DFT results

We ran derived from AMSET without the carriers' screening of phonons (r2SCAN's bands fitted to HSE06's, with spin-orbit coupling), and from the phonons' Boltzmann equation (r2SCAN+rVV10) on CaBi₂Se₄ (space group R3̄m, #166) and found that its dimensionless figure of merit at 900 K, optimised over electron concentration, with the phonon thermal conductivity scaled from 300 K is 0.246.
We ran HSE06 hybrid DFT on Ca₅VO₆ (space group C2/m, #12) and found that its phonon mean free path at 50% cumulative lattice thermal conductivity at 300 K (BTE, HSE06) is 63.2 nm and its relative weight of the four-phonon channel in the scattering of phonons that carry heat, from HSE06-based Boltzmann transport at 300 K is 7.5 %.
When Cu₃SiTe₄ (space group I4̄2m, #121) is calculated with r2SCAN+rVV10, the spectral width of the hyperbolic region is 0.00 eV, the CIELAB chroma is 8, the L* is 57.9, the CIE a* is 3, the colour coordinate b* is -7 and the minimum principal-axis plasma energy ħω_p,min is 3.15 eV.
We ran r2SCAN+rVV10 on Ba2Ti5O9 (space group P4/mmm) and found that its formation energy per atom is -3.2 eV atom⁻¹.
We ran HSE06 hybrid DFT on nickel tantalate (space group P4₂/mnm, #136) and found that its HSE06 maximum zone-center phonon frequency without the non-analytical term correction is 899 cm^-1, its IR intensity of the strongest mode (HSE06) is 3986 km/mol per formula unit, its total IR intensity per unit volume (HSE06) is 126.67 km/mol per Å³, its strongest IR line intensity normalized to the sum of all IR intensities, calculated with HSE06 is 31 % and its wavenumber of the most intense infrared band calculated with HSE06 is 280 cm^-1.
When hexagonal vanadium diboride is calculated with r2SCAN, for the best-conducting or the mean polarisation, the photon energy at which the interband ε_2 reaches 1 for the best-conducting or the mean polarization is 0.64 eV.
When lithium nickel vanadate (space group Imma, #74) is calculated with r2SCAN+U (remark: without scattering by spins), the BTE-calculated LTC along the a axis at 300 K using r2SCAN+U is 10.54 W m-1 K-1, the b-axis κ_L at 300 K from the phonon BTE with r2SCAN+U is 7.22 W m-1 K-1, the κ_ph ∥ c (300 K, BTE, r2SCAN with Hubbard U) is 8.88 W m-1 K-1, the r2SCAN+U Boltzmann-transport lattice thermal conductivity κ_l along the highest-κ direction at 300 K is 10.54 W m-1 K-1 and the average κ_L at 300 K without isotope scattering (r2SCAN+U, phonon BTE) is 8.96 W m-1 K-1.
When CaTe3O8 (C2/c) is measured, the refractive index is 2.095 (carlfriesite, single crystal, at 589 nm) and the size of the birefringence is 0.208 (at 589 nm, difference of the sodium-light indices of Williams and Gaines). We ran an independent-particle absorption spectrum (r2SCAN, shifted to HSE06's gap) on CaTe₃O₈ (space group C2/c, #15) (gap: HSE06, wavelength: 589, thickness: 500) and found that its calculated absorption onset relative to the band gap is 0.15 eV, its refractive index at a wavelength of 589 nm is 2.17 and its optical birefringence at 589 nm is 0.184.
When RbAs (space group P2₁2₁2₁, #19) is calculated with r2SCAN+rVV10, the maximum directional lattice thermal conductivity at 300 K from the Boltzmann transport equation with r2SCAN is 0.83 W m-1 K-1.
When ZnGaAsTe(112̄0) surface (space group R3m, #160) is calculated with r2SCAN+rVV10, the specific surface energy is 0.6 J/m^2.
We ran r2SCAN+rVV10, for the best-conducting or the mean polarisation on Ta₇Mo (space group Cmmm, #65) (remark: above a zero of ε1 at 2.09 eV that is too damped to count) and found that its lowest plasmon energy for the most conductive or the average polarisation is 22.35 eV.
When Ag₂MgSiTe₄(001) surface (space group I4̄2m, #121) is calculated with r2SCAN meta-GGA, the ionization potential is 5.1 eV.
We ran r2SCAN meta-GGA on CaRuO4 (space group P-1) and found that its largest atom-resolved magnetic moment is 0.78 Bohr magnetons, its magnetisation μ_0M is 0.00 T and its energy advantage of parallel spin alignment over the best alternative arrangement is -26 meV per magnetic atom.
When TmCoSi2 (space group Cmcm) is calculated with r2SCAN meta-GGA, the ρλ figure of merit is 12.5 10⁻¹⁶ Ω m², the product of bulk resistivity and mean free path along the most favourable axis is 8.3 10⁻¹⁶ Ω m², the product of bulk resistivity and mean free path along the least favourable axis is 34.3 10⁻¹⁶ Ω m² and the current spin polarization (I_maj − I_min)/(I_maj + I_min) is 0.00 %.
Experiment gives Li2MgGeO4 (Pmn21) a band gap of 5.47 eV (orthorhombic Pmn2_1, powder, 300 K, diffuse reflectance spectroscopy). When lithium magnesium germanate (space group Pmn2₁, #31) is calculated with HSE06 hybrid DFT, the calculated bandgap is 5.8 eV.
In the lab, In2S3 (R-3c) shows a volume of 21.83 Å³/atom (diffraction). When gamma-indium sulfide is calculated with HSE06+D3, the mean atomic volume is 22 Å³ per atom.